When NbPt2 (space group Immm, No. 71) (-0.8% isotropic strain within the (001) plane) is calculated with HSE, the mean atomic volume is 15.5 Å³/atom. Measurements on unstrained NbPt2 (Immm) find a volume of 15.60 Å³/atom (diffraction). We ran SevenNet-0 (machine-learned potential) on CoRuF6 (space group R-3) (at 3 GPa) and found that its mean atomic volume is 12.0 Å³/atom. When Ni2PdCu3P6 (space group R-3, No. 148) is calculated with mBEEF, the mean atomic volume is 13.8 Å³/atom. When SnGe2Te3 (space group Cm) is calculated with r²SCAN, the mean atomic volume is 30.0 Å³/atom.